Calculated properties

Calculations on TiSrN₂ [No. 129] with strained cells' levels (r²SCAN, without spin-orbit coupling) yield a deformation potential constant for holes of 2.4 eV.
Calculations on Al₇InAs₈ [No. 216] with r²SCAN+rVV10 yield a bulk modulus of 75 GPa.
With HSE06+D3, we obtain for delafossite CuLaO₂ [No. 166] a formation enthalpy of -2.4 eV atom⁻¹.
Calculations on Y5SeS5 [C2/m] with DFT-r2SCAN yield a r2SCAN resistivity of a square wire of width 8 nm at 300 K, including any spin-orbit correction of 34.6 uOhm cm, an electron transport relaxation time τtr at 300 K (Drude model, r2SCAN, incl. any SOC correction) of 9.3 fs, a ρph(77 K) from Ziman's formula (r2SCAN, with any SOC correction) of 4.21 uOhm cm, an ωp (r2SCAN + SOC correction, if any) of 4.31 eV, a temperature coefficient of the phonon-limited resistivity at 300 K (r2SCAN, with any spin-orbit correction) of 0.366 % per K and a maximum-to-minimum directional resistivity ratio from r2SCAN with any spin-orbit coupling correction of 1.85.
With the RPA on the rivals' mixture (on r²SCAN's orbitals), we obtain for YCCl [No. 12] a RPA energy relative to competing phases of 55 meV atom⁻¹.
With DFT-r2SCAN, we obtain for Tc₂MoHf [No. 225] a spin polarization of the current (negative for minority spin) of 0.00 %, a ħω_p (minimum over directions) of 3.92 eV, a highest Drude plasma frequency along any direction of 3.92 eV, a product of bulk resistivity and electron mean free path of 18.9 10⁻¹⁶ Ω m², a ρ0λ along the optimal transport axis of 18.9 10⁻¹⁶ Ω m² and a (ρλ)_max (worst axis) of 18.9 10⁻¹⁶ Ω m².
Calculations on LaCa₄Te₅ [No. 139] with r²SCAN+rVV10 yield a bulk modulus of 45 GPa.
With DFT-HSE06, we obtain for Ag3NiF6 [P21/c] a HSE06 frequency of the strongest IR mode of 400 cm^-1, an IR intensity of the strongest mode (HSE06) of 241 km/mol per formula unit, a total IR intensity per unit volume (HSE06) of 15.03 km/mol per Å³, a fraction of the total IR intensity in the strongest line (HSE06) of 12 % and an ω_max(Γ) in HSE06 without LO-TO splitting of 463 cm^-1.
With DFT-r2SCAN, we obtain for CaAs₃ [No. 2] a mean atomic volume of 23 Å3/atom. When CaAs3 (P-1) is measured, the volume is 22.86 Å³/atom (diffraction).
Calculations on GaMg₂Li [No. 225] with r²SCAN, with independent particles yield a thin-film extinction coefficient (k) at λ = 365 nm of 4.13 and a film n at 365 nm of 1.04.
With Boltzmann equation in r²SCAN, we obtain for Cd₂CaO₃ [No. 71] a coherence fraction κC/(κP + κC) at 300 K from r2SCAN BTE calculations of 3.50 %, a lattice thermal conductivity anisotropy ratio κ_max/κ_min at 300 K (BTE, r2SCAN) of 1.20, a worst-direction phonon thermal conductivity kph at 300 K (Boltzmann transport, r2SCAN) of 7.98 W/(m K), a r2SCAN BTE mode-averaged phonon linewidth normalized by frequency at 300 K of 4.02 % and a direction-averaged lattice contribution to the thermal conductivity at 300 K from Boltzmann transport theory at the r2SCAN level of 8.77 W/(m K).
Calculations on NbLiCs₂S₄ [No. 70] with DD-r²SCANH with spin-orbit coupling yield a computed E_gap of 4.4 eV.
Calculations on GaIn₃O₆ [No. 146] with DFT-r2SCAN yield a formation enthalpy of -1.9 eV atom⁻¹.
Calculations on IrRu₃O₈ [No. 71] with DFT-r2SCAN yield a mean atomic volume of 10 Å3/atom.
Calculations on W₂SbAs₃O₁₂ [No. 6] with strained cells' levels (r²SCAN, without spin-orbit coupling) yield a deformation potential constant E1 for electrons of 4.3 eV.
Calculations on ZnBeSi₂P₄ [No. 82] with r²SCAN+rVV10 yield a computed Kane energy EP of the lowest direct interband transition of 0.00 eV.